[AM05] Ni (space group #225): compression modulus = 235 GPa [expt.: bulk modulus 190 GPa (polycrystal, 300 K)]
[MEAM (force field)] FeCo7 (space group #123): volume per atom = 11 Å^3/atom
[PBE] WMoO6 (space group #99), P = 3 GPa: volumetric change = -2.536 %
[PBE0@PBE] Cd2SeS (space group #115), +2% strain along the [100] axis, no transverse cell relaxation: calculated band gap E_g = 2.3 eV
[r²SCAN] WMoN2 (space group #194): DOS near E_F (about ±0.4 eV) = 0.349 states/eV per atom
[PET-OMAD-S (machine-learned potential)] Zn6S5Te (space group #8): VRH shear modulus G = 30.51 GPa, Young's modulus E in the Hill approximation = 79.82 GPa
[PBEsol] W2MoSi6 (space group #21), under biaxial strain of -1.2% in the (100) plane: a-axis lattice constant = 4.601 Å, cell length b = 7.835 Å, unit-cell parameter c = 6.511 Å, mass per unit volume = 8.944 g/cm^3, avg. NN distance r_NN = 2.532 Å, min. Si–1NN distance = 2.526 Å
[PET-OMAD-S (machine-learned potential)] Ta2NbSi6 (space group #21), +2.4% biaxial strain parallel to (001), zero out-of-plane strain: ΔE vs. the undeformed cell = 18.97 meV atom⁻¹, average in-plane normal stress (+ tensile, − compressive) = 8.355 GPa
[PBEsol] Y2ScGaN4 (space group #99), constrained to the Y2ScInN4 lattice: effective mass of electrons = 0.22 m0
[PBE] CuGaSSe (space group #9): min. Se–1NN distance = 2.452 Å, longest Se–neighbour distance in the first coordination sphere = 2.462 Å
[r²SCAN+SOC] MoP (space group #187): volume per atom = 14 Å^3/atom [expt.: volume 14.35 Å³/atom (diffraction)]
[PET-MAD-S 1.6+D3(BJ) (machine-learned potential)] Sb2SSeI2 (space group #31), under biaxial strain of -1% in the (001) plane: volume per atom = 31 Å^3/atom
[PBEsol+D3] chalcopyrite LiGaTe2 (remark: doubtful): effective mass of electrons = 0.22 m0
[PBE] Pb2ZrHfO6 (space group #25), -1.6% uniaxial deformation along [001]: effective mass of electrons = 0.33 m0
[MS2] Zr6CN3 (space group #146): DOS near E_F (about ±0.2 eV) = 0.609 states/eV per atom
[PBE] HgZn7Se4S4 (space group #6), under biaxial strain of +2% in the (001) plane: volume per atom = 23 Å^3/atom
[SevenNet-0 (machine-learned potential)] W2Mo5N7 (space group #187), under biaxial strain of -2.25% in the (0001) plane: volume per atom = 10 Å^3/atom
[PBE+D3(BJ)] BiVSe4 (space group P-6m2), +1.5% biaxial strain in the (0001) plane, other dimensions held: avg. NN distance r_NN = 2.723 Å, min. Se–1NN distance = 2.558 Å, longest Se–neighbour distance in the first coordination sphere = 2.889 Å
[HSE06] Sr4GeBr4 (space group #215), constrained to the Ca4GeBr4 lattice: calculated band gap E_g = 0.8 eV
[LDA] PbZrO3 (space group #38): volume per atom = 14 Å^3/atom [expt.: volume 14.36 Å³/atom (diffraction)]
[optB88-vdW] Ga4AlN5 (space group #166) (remark: doubtful: it includes the strain energy of another functional's geometry): formation enthalpy = -0.5 eV per atom
[GFN1-xTB (tight binding)] Ga2AlPAs2 (space group #8), +2% biaxial strain parallel to (001), zero out-of-plane strain: ΔE vs. the undeformed cell = 7.550 meV atom⁻¹, average in-plane normal stress (+ tensile, − compressive) = 2.577 GPa
[LDA] 3R-WS2 (space group #160): volume per atom = 17 Å^3/atom [expt.: volume 17.74 Å³/atom (diffraction)]
[EAM (force field)] TiNi3 (space group Pm-3m), on the lattice of FeNi3: lowest zone-center optical phonon frequency (negative if imaginary) = 213.7 cm-1
[r²SCAN] 33R-SiC, +0.8% uniaxial deformation along [0001]: volume per atom = 10 Å^3/atom [expt.: unstrained SiC (P3m1): volume 10.34 Å³/atom (diffraction)]
[r²SCAN] K2AgF4 (space group #139): DOS near E_F (about ±0.2 eV) = 0.361 states/eV per atom
[LDA] baddeleyite-type HfO2: calculated lowest direct band-gap energy E_dir = 3.988 eV [expt.: smallest direct gap 5.61 eV (monoclinic, powder, 300 K, diffuse reflectance)]
[rev-vdW-DF2] 1T'-TaTe2 (space group C2/m), -0.5% biaxial strain in the (001) plane: DOS near E_F (about ±0.2 eV) = 0.370 states/eV per atom, ΔE vs. the undeformed cell = 0.436 meV atom⁻¹, average in-plane normal stress (+ tensile, − compressive) = -0.536 GPa
[MACE-MPA-0 (machine-learned potential)] Ga2Sb3N4As (space group #44): volume per atom = 18 Å^3/atom
[PBE] TaNbAsP (space group #7), under biaxial strain of +1.6% in the (010) plane: volume per atom = 17 Å^3/atom
[PBE] V2O5 (space group #139), P = 1.5 GPa: a-axis lattice constant = 4.982 Å, unit-cell parameter c = 8.763 Å, mass per unit volume = 2.777 g/cm^3, avg. NN distance r_NN = 1.789 Å [expt.: V2O5 (rhombic, Pmmn) at ambient pressure: density 3.357 g/cm³ (291 K)]
[WC] PtIrGeSi (space group Pm): DOS near E_F (about ±0.2 eV) = 0.153 states/eV per atom